Computed values

## ε-Co₃N, -0.75% uniaxial strain along [0001]
HSE06 results
remark: doubtful
volume: 11 Å³/atom

## Na₂CuAs (Cmcm)
r²SCAN results
remark: without LO-TO splitting
highest-frequency Γ mode without LO–TO splitting: 296 cm⁻¹

## B2Ga2Al3P7 (R3m)
GFN1-xTB (tight binding) results
K_0: 87 GPa

## Co2AgAl (P3m1), +1% uniaxial strain along [1-100]
r²SCAN results
a-axis length: 2.728 Å
c: 8.416 Å
calculated density: 7.793 g/cm^3
average distance from each atom to its closest neighbor: 2.513 Å
shortest Ag–neighbor distance in the first coordination shell: 2.699 Å
longest Ag bond length in the first coordination shell: 2.800 Å

## AuAlS₂ (R-3m)
r2SCAN+D4 results
E_f: -0.9 eV atom⁻¹

## WMoRu₄Cu₂ (Amm2)
GGA-PBEsol results
volume: 13 Å³/atom

## K2MgH3F (Immm), +1% biaxial strain in the (001) plane
r²SCAN results
a-axis length: 4.022 Å
b-axis lattice constant: 4.099 Å
c: 13.36 Å
calculated density: 1.878 g/cm^3
average distance from each atom to its closest neighbor: 2.222 Å
shortest K–neighbor distance in the first coordination shell: 2.769 Å

## BeZnGe₂As₄ (I-4)
r²SCAN results
E_f: -0.2 eV atom⁻¹

## magnetite (Fe₃O₄) (Fd-3m)
PBEsol+SOC results
net magnetic moment μ: 1.8 μB per atom
measured: saturation moment per atom 0.581 μB (inverse spinel (magnetite), 0 K)

## AgGaS2 (C2/m)
r²SCAN results
volume: 20 Å³/atom
measured: AgGaS2 (I-42d): volume 21.15 Å³/atom (diffraction)

## GeTa₂C₂Sn (I-4m2)
LDA results
density of states N(E) averaged over approximately E_F ± 0.2 eV: 0.785 states/eV per atom

## Cu₂HgSnSTe₃ (Cm)
HSEsol results
remark: doubtful
calculated VBM–CBM gap: 0.5 eV

## half-Heusler HfRhBi
GGA-PBEsol results
remark: without LO-TO splitting
highest-frequency Γ mode without LO–TO splitting: 188 cm⁻¹

## CsAuO₂ (C2/m)
HSE06+BSE results
E_b^exc of the direct-exciton ground state: 1.743 eV

## NaLuRuH₆ (F-43m)
r2SCAN+SOC results
calculated min. direct gap: 2.994 eV

## SrCu₂In₂ (I4/mmm)
r²SCAN results
calculated VBM–CBM gap: 0.0 eV

## Lu₂PtAl₃ (R-3m), on the lattice of La2PtAl3
r²SCAN results
average distance from each atom to its closest neighbor: 2.963 Å
⟨d⟩ from the Lu site to its 16 NNs: 3.344 Å

## CaAu2Si (R-3m)
r²SCAN results
density of states N(E) averaged over approximately E_F ± 0.2 eV: 0.356 states/eV per atom
mean Fermi speed: 8.800 10⁵ m/s
Drude plasma energy ħω_p averaged over directions: 6.459 eV
intraband plasma energy for polarisation parallel to the basal plane: 7.692 eV
Drude plasma frequency for light polarized along c: 2.607 eV
ρ_0λ averaged over transport directions: 11.71 10⁻¹⁶ Ω m²

## CsRb₄AgO₂Te (P4/mmm)
MACE-MPA-0 (machine-learned potential) results
volume: 36 Å³/atom

## MnFeSi8 (Cmmm)
HSE12 results
density of states N(E) averaged over approximately E_F ± 0.4 eV: 0.163 states/eV per atom
spin polarization ratio near the Fermi energy: 4.74 %
largest local spin magnetic moment μ_spin: 2.299 μB

## TiNb₅Fe₄Pd₂ (I4/mmm)
GAM results
density of states N(E) averaged over approximately E_F ± 0.4 eV: 0.968 states/eV per atom

## Y₂InGe (Amm2), on the lattice of La2InGe
HSE03+SOC results
calculated VBM–CBM gap: 0.0 eV

## SrCaMg₄Ga₂Sn₂ (Amm2)
GGA-PBEsol results
remark: without LO-TO splitting
highest-frequency Γ mode without LO–TO splitting: 270 cm⁻¹

## LaCoBN (P4/nmm)
BLYP results
volume: 14 Å³/atom

## BaSr₂NiS₄ (C2/c)
HSE06 results
remark: not the ground state
volume: 26 Å³/atom

## Ga₄Al₄P₃As₅ (Cm), on the lattice of In4Al4P3As5
GGA-PBEsol results
lowest optical-branch frequency at the BZ center (negative for an imaginary mode): 59.70 cm⁻¹

## Mo₅Pt₃ (Cmmm)
PET-MAD-S 1.6 (machine-learned potential) results
remark: without LO-TO splitting
highest-frequency Γ mode without LO–TO splitting: 226 cm⁻¹

## Ru₄NiPdAl₄ (Amm2)
GGA-PBEsol results
density of states N(E) averaged over approximately E_F ± 0.2 eV: 1.094 states/eV per atom

## HfZrPtS₆ (P3m1)
rVV10 results
m_e*: 0.65 mₑ

## SiGeS₂Se₂ (Imma)
rev-vdW-DF2 results
remark: doubtful: it includes the strain energy of another functional's geometry
ΔE_mix vs. Cmmm SiSSe and Cmmm GeSSe: 0.570 meV per atom

## CdHg2Zn2Se5 (I-4m2)
MACE-MPA-0 (machine-learned potential) results
volume: 28 Å³/atom

## MgHg₂Zn₃Se₆ (P3m1)
r²SCAN results
calculated density: 5.944 g/cm^3
average distance from each atom to its closest neighbor: 2.509 Å
a-axis length: 4.145 Å
c: 20.57 Å
⟨d⟩ from the Se site to its 4 NNs: 2.553 Å